crystal	symmetry	system	functional	remark	result	measured
HfCrTiN$_{3}$	Imm2	-	PBE	-	ΔE$_{f}$ -1.29 eV atom⁻¹	-
AgIn$_{2}$Sn$_{2}$	Fmm2	-	TPSS	-	ΔE$_{f}$ 0.03 eV atom⁻¹	-
Ag$_{2}$PdSn	Pm	-3% uniaxial deformation along [001]	MACE-MPA-0 (machine-learned potential)	-	volume per atom 18.1 Å³/atom	-
ordered InSb$_{0.6}$As$_{0.4}$	I-4m2	-	PBEsol	-	Hill shear modulus 22.00 GPa; Young's modulus E in the Hill approximation 57.02 GPa; c$_{11}$ 80.68 GPa; c$_{12}$ 23.72 GPa; c$_{13}$ 36.53 GPa; c$_{33}$ 65.00 GPa	-
Co$_{2}$RuSi	Fm-3m	-	PBE	-	lowest ω$_{opt}$(Γ) (< 0 if imaginary) 182.2 cm⁻¹	-
VFeC	P3m1	-	SevenNet-0 (machine-learned potential)	without LO-TO splitting	ω$_{max}$(Γ) 531 cm⁻¹	-
AgInSe$_{2}$	R3m	-	PBEsol	-	ΔE$_{f}$ -0.31 eV atom⁻¹	AgInSe2 (I-42d): formation enthalpy = -241.8 kJ/mol
Mg$_{3}$Pb$_{5}$O$_{8}$	Imm2	-	SevenNet-0 (machine-learned potential)	doubtful: it relaxed to a cell whose proportions differ from the given one's by over 8%; without LO-TO splitting	ω$_{max}$(Γ) 556 cm⁻¹	-
ordered Sn$_{0.25}$Ge$_{0.75}$S	Pm	lattice fixed to that of SnGe$_{3}$Se$_{4}$	rev-vdW-DF2	-	electron effective mass 0.34 mₑ	-
CaZrO3	P3m1	+1% biaxial strain in the (0001) plane	LDA	-	E(ε) − E(0) 2.269 meV atom⁻¹; mean in-plane stress σ$_{∥}$ (positive = tensile) 3.154 GPa	-
ordered Cd$_{0.2}$Zn$_{0.8}$S	R3m	-	Stillinger-Weber (force field)	-	volume per atom 20.7 Å³/atom	-
ZrGeO$_{4}$	I-4m2	2 GPa	PBEsol	-	cell length a 3.806 angstrom; cell parameter along the c axis 10.21 angstrom; volumetric mass density 5.117 g/cm³; nearest-neighbor distance averaged over all atoms 1.924 angstrom; shortest O nearest-neighbour distance 1.883 angstrom; longest O bond length in the first coordination shell 2.424 angstrom	-
CdSn2O5	Cmcm	-4.5% biaxial strain in the (001) plane	PBE	-	cell length a 3.800 angstrom; unit cell dimension b 10.37 angstrom; cell parameter along the c axis 11.34 angstrom; volumetric mass density 6.389 g/cm³; nearest-neighbor distance averaged over all atoms 2.028 angstrom; shortest Cd nearest-neighbour distance 2.137 angstrom	-
PdNi	R-3m	-1.5% uniaxial strain along [11-20]	WC	-	net magnetization 0.51 μ_B/atom	-
PbCl$_{2}$	Fm-3m	-1.5% uniaxial deformation along [110]	r2SCAN	-	E(ε) − E(0) 0.589 meV atom⁻¹; longitudinal stress in uniaxial tension (+) or compression (−) -0.405 GPa	-
Mg$_{2}$TiGeO$_{6}$	R3	-1.6% (0001) biaxial strain	rigid-ion Morse (force field)	-	volume per atom 10.0 Å³/atom	-
HfGeO4	I41/a	at 20 GPa	r2SCAN	-	theoretical smallest direct gap 5.471 eV	-
W$_{2}$MoSi$_{6}$	C222	-1.2% (100) biaxial strain	PBEsol	-	lowest ω$_{opt}$(Γ) (< 0 if imaginary) 158.9 cm⁻¹	-
Pt$_{3}$NiTi$_{2}$Si$_{2}$	Pm	-	PBE	-	mean density of states in a window of roughly ±0.2 eV centred on E$_{F}$ 0.677 states/eV per atom	-
PbMgI$_{4}$	R-3m	-	GW (G0W0@PBEsol)	-	theoretical smallest direct gap 2.550 eV	-
Ni2ErSi2	I4/mmm	-	CHGNet 0.3.0 (machine-learned potential)	-	volume per atom 14.7 Å³/atom	volume = 14.84 Å³/atom (295 K, diffraction)
thiogallate-type CdAl$_{2}$S$_{4}$	-	2 GPa	PBEsol	-	volume per atom 21.1 Å³/atom	CdAl2S4 (I-4) at ambient pressure: volume = 22.82 Å³/atom (diffraction)
Al$_{2}$NP	P3m1	5 GPa	PBEsol	-	volume per atom 14.4 Å³/atom	-
InGaNSb	R3m	-	PET-OMat-S (machine-learned potential)	-	c$_{44}$ 20.04 GPa; Poisson's ratio from the Hill-averaged bulk and shear moduli 0.342; longitudinal acoustic velocity (polycrystalline average) 3.846 km/s; v$_{t}$ (polycrystal) 1.886 km/s; elastic-constant Debye temperature T$_{D}$ 223.7 K	-